When PdGeSb in Pbca is calculated with r²SCAN, the formation energy is -0.29 eV per atom.
We ran r²SCAN on W2CrPdO8 in Cmmm and found that its formation energy is -1.93 eV per atom.
When Co3U(01-15) in R-3m is calculated with r²SCAN (remark: on the Co side of (01−15), with the saddle 0.34 eV below the gas), the barrier to splitting gaseous H2 in r2SCAN is 0 eV.
When the (100) surface of In3AsTe3 in Cm is calculated with r2SCAN+rVV10 (remark: may be polar), the surface energy is 0.53 J/m².
We ran r2SCAN+rVV10 on SrGa(HAsO4)(AsO4)·2H2O in P21 (without spin polarization) and found that its density is 3.36 g/cm³ and its cohesive energy is 4.31 eV/atom.
We ran r²SCAN on YLiB in Cmcm and found that its net magnetic moment is 0.00 μB per atom.
When ZnNi2La2(112) in Immm (without spin polarization) is calculated with r²SCAN, the surface energy is 0.91 J/m².
We ran r²SCAN on HfNb4Sb4 in I4/m and found that its shear modulus is 58 GPa and its Young's modulus is 145 GPa.
We ran HSE06+D3 on ScGa3N20O56 in I-4 and found that its calculated band gap with spin-orbit coupling is 3.85 eV, its density is 2.24 g/cm³ and its energy above competing phases is 1 meV/atom.
We ran r²SCAN on MgB2C2 in I4/mcm and found that its volume is 9.1 Å³ per atom.
We ran a search for surface states (r2SCAN+rVV10) on AgMg2AlTe4 in I-42m (remark: may differ on a face or cut of like energy) and found that its calculated reach of empty surface states into the gap is 0.14 eV, its calculated reach of filled surface states into the gap is 0.00 eV and its calculated part of the gap that surface states fill is 0.14 eV.
We ran GGA-PBEsol on Ru2ScLu(331) in Fm-3m and found that its surface energy is 2.11 J/m².
We ran r²SCAN on W2SmLiO8 in I-4 and found that its volume is 12.7 Å³ per atom.
We ran DD-r2SCANH with spin-orbit coupling on Na2Mg3Br8 in R-3m and found that its excess of the least direct gap over the band gap by DD-r2SCANH is 0.08 eV.
We ran r²SCAN on the (100) surface of CdZnS2 in I-42d and found that its surface energy is 0.69 J/m².
When Al3Ca2Ge in R-3m is calculated with r²SCAN, the volume is 20.7 Å³ per atom.
We ran r2SCAN+rVV10 on CsNiAs in P4/nmm and found that its volume is 32.2 Å³ per atom.
We ran HSE on Sn2InNa in P212121 and found that its calculated least direct gap is 0.83 eV and its calculated band gap with spin-orbit coupling is 0.46 eV.
We ran r²SCAN on Mn2Zr in P63/mmc and found that its formation energy is -0.17 eV per atom. As measured, it has a formation enthalpy of -74.1 kJ/mol (powder, high-temperature direct synthesis calorimetry).
We ran r2SCAN+rVV10 on CuNa2KO2 in I4mm and found that its formation energy is -1.25 eV per atom.
We ran r²SCAN on Ti3SiN(011) in Cmcm and found that its work function is 3.73 eV.
When Ti2Ta2In in I4/mmm (face: (0 0 1)) is calculated with r²SCAN, the surface energy of the lowest termination of (001) is 1.09 J/m² and the work function of the lowest termination of (001) is 3.88 eV.
When orthoferrite FeSmO3 is calculated with r2SCAN+U, the density is 7.22 g/cm³ and the energy above competing phases is -27 meV/atom. As measured, FeSmO3 (Pnma) has a density of 7.26 g/cm³ (orthorhombic).
We ran r2SCAN+rVV10 on Ti5HfN4 in C2/m and found that its volume is 11.7 Å³ per atom.